DFT results

orthorhombic Sc4As3Se [No. 65] by DFT-r2SCAN → formation enthalpy -1.70 eV per atom
cubic SrBi3 [No. 221], (1 1 1) surface plane by DFT-r2SCAN → work function 3.74 eV
Y2Zr3Si4 [P21/c] by DFT-r2SCAN → formation enthalpy -0.94 eV per atom
VCu [P21/m] by DFT-r2SCAN → formation enthalpy 0.06 eV per atom
monoclinic Ba5YO6 [No. 12] by rev-vdW-DF2 → formation enthalpy -2.83 eV per atom
tetragonal Pt3Cd2 [No. 139] by DFT-r2SCAN → atomic volume 16.6 Å³ per atom
orthorhombic Hf3ZnN [No. 63] by r²SCAN+rVV10, from the Fermi surface → ⟨ω_p⟩ 3.89 eV
AgPN2 [I-42d], temperature: 900, bands: hse06, carriers: holes, doping: 19 by strained cells' stresses (r²SCAN+rVV10) → longitudinal modulus M passed to AMSET 321 GPa
monoclinic lanthanum disilicate [No. 12] by DFT-r2SCAN → atomic volume 14.7 Å³ per atom [observed: La2Si2O7 (P-1): volume 13.17 Å³/atom (diffraction)]
orthorhombic Na2Mg3F8 [No. 63] by BSE on r²SCAN → F K-edge linear dichroism 2.17 Mb, Bethe-Salpeter exciton binding energy E_b of the first F 1s absorption peak 0.9 eV
orthorhombic barium antimonate [No. 63] by DFT-r2SCAN → lattice thermal conductivity along the most conductive direction at 300 K (BTE, r2SCAN) 9.00 W/m·K
FeB-type YPt [Pnma] by r²SCAN+rVV10 → spin polarization P of the electric current (P < 0 for minority spin) 0.00 %, √⟨v_F²⟩ 4.73 10⁵ m/s, minimum directional plasma frequency 3.16 eV, ρλ product 16.5 10⁻¹⁶ Ω m², ρλ along the best axis 13.7 10⁻¹⁶ Ω m², (ρλ)_max (worst axis) 24.1 10⁻¹⁶ Ω m²
monoclinic Bi4MgS7 [No. 8] by DFT-HSE06 → calculated energy band gap 1.79 eV
hexagonal Sm(OH)3 [No. 176], (10-11) surface plane by r²SCAN+rVV10 → surface energy γ 0.69 J m-2
cubic aluminum antimonide [No. 216] by PBEsol, with HSE06's band energies → acoustic-phonon share of the inverse hole mobility 1/μ_h (nearest 5%) 30 %, momentum relaxation time τ_m for holes 120 fs, hole mobility along the highest-mobility axis (full matrix elements) 540 cm2/V·s, magnitude of the Seebeck coefficient at a hole concentration of 10¹⁸ cm⁻³ in that model 370 uV/K, hole DOS effective mass from the HSE06 band structure 0.61 m_e, weighted hole mobility μ(m*_DOS/m_e)^(3/2) 250 cm2/V·s
defect chalcopyrite CdAl2Te4 by ensemble Monte Carlo (on r²SCAN's valleys corrected by HSE06) → (v_peak − v_d(2E_peak))/v_peak for electrons 18 %, electron peak velocity v_peak 0.93 10⁷ cm/s, field strength at which the electron drift velocity rises to 90% of its maximum 37 kV/cm, Monte Carlo electron mobility along the field 350 cm2/V·s, average carrier energy for electrons under a 100 kV/cm applied field 0.229 eV, average electron velocity over the first 50 nm at 100 kV/cm 1.13 10⁷ cm/s
orthorhombic Sr2In3 [No. 43] by DFT-r2SCAN → formation enthalpy -0.55 eV per atom
monoclinic Ga2Si2O7 [No. 14] by DFT-r2SCAN → aa component of the lattice thermal conductivity tensor at 300 K (BTE with r2SCAN force constants) 10.68 W/m·K, lattice contribution to the thermal conductivity along b at 300 K (Boltzmann transport, r2SCAN meta-GGA) 10.44 W/m·K, c-axis lattice thermal conductivity at 300 K from the Boltzmann transport equation with r2SCAN 8.98 W/m·K, MFP below which phonons contribute 50% of κ_lat at 300 K (r²SCAN, BTE) 75.1 nm, κ_L (avg., isotopically pure, 300 K, r2SCAN-BTE) 10.24 W/m·K, Γ_4ph/Γ_total of heat-carrying phonons at 300 K (r2SCAN, BTE) 6.3 %
monoclinic ZrFe3Si2 [No. 12] by r²SCAN, for the best-conducting or the mean polarisation (remark: above a zero of ε1 at 0.21 eV that is too damped to count) → lowest plasmon energy (best-conducting or mean polarization) 19.13 eV
Pd4As3Se5 [R3] by Meep, on r²SCAN+rVV10 → extinction ratio of the wire-grid polariser at a wavelength of 248 nm 22.3 dB, wire grid polarizer transmission (248 nm) 44 %
orthorhombic Ta6W5Fe [No. 71] by r²SCAN, for the best-conducting or the mean polarisation (remark: above a zero of ε1 at 2.26 eV that is too damped to count) → lowest plasmon energy (best-conducting or mean polarization) 23.91 eV
tetragonal FeCo8 [No. 139] by DFT-r2SCAN → mass density 8.88 g/cm³, energy above the lowest-energy combination of other phases 44 meV per atom, energy of cohesion 4.73 eV per atom, density of states at the Fermi energy 0.72 per eV per atom
monoclinic Ba3Cd2Sb4 [No. 12] by DFT-r2SCAN → calculated energy band gap 0.00 eV
BaMg2S3 [Immm] by DFT-r2SCAN → shear modulus 33 GPa, Young's modulus 83 GPa
orthorhombic Te2SO7 [No. 31] by r²SCAN+rVV10 → aa component of the lattice thermal conductivity tensor at 300 K (BTE with r2SCAN force constants) 1.64 W/m·K, lattice contribution to the thermal conductivity along b at 300 K (Boltzmann transport, r2SCAN meta-GGA) 1.49 W/m·K, c-axis lattice thermal conductivity at 300 K from the Boltzmann transport equation with r2SCAN 2.09 W/m·K, MFP below which phonons contribute 50% of κ_lat at 300 K (r²SCAN, BTE) 15.6 nm, κ_L (avg., isotopically pure, 300 K, r2SCAN-BTE) 1.75 W/m·K, Γ_4ph/Γ_total of heat-carrying phonons at 300 K (r2SCAN, BTE) 15.0 %
thortveitite-type In2Ge2O7 [C2/m] by DFT-r2SCAN → shear modulus 54 GPa, Young's modulus 144 GPa
monoclinic MnFe3Ga2 [No. 15] by DFT-r2SCAN → mass density 7.97 g/cm³, energy above the lowest-energy combination of other phases 76 meV per atom, energy of cohesion 3.90 eV per atom, density of states at the Fermi energy 0.38 per eV per atom
rhombohedral La2MgAl3 [No. 166] by DFT-r2SCAN → magnetic moment 0.00 μB per atom
chalcopyrite copper aluminum sulfide [No. 122], gap: HSE06, wavelength: 589, thickness: 500 by r²SCAN with independent particles and HSE06's gap, at long wavelengths → n(0) (IPA) 2.361, long-wavelength birefringence in the independent-particle approximation 0.020 [observed: refractive index 2.4 (chalcopyrite)]
tetradymite Bi2Te2S, temperature: 600, bands: hse06 by Boltzmann transport with scattering in proportion to the density of states (r²SCAN's bands fitted to HSE06's, with spin-orbit coupling) → thermopower of the undoped material at 600 K with DOS-proportional scattering -140 uV/K
Nb2Mn3Al [P63/mmc] by DFT-r2SCAN → atomic volume 14.8 Å³ per atom
double perovskite Ca2InTaO6, (1 0 -1) surface plane by r²SCAN+rVV10 → surface energy γ 1.55 J m-2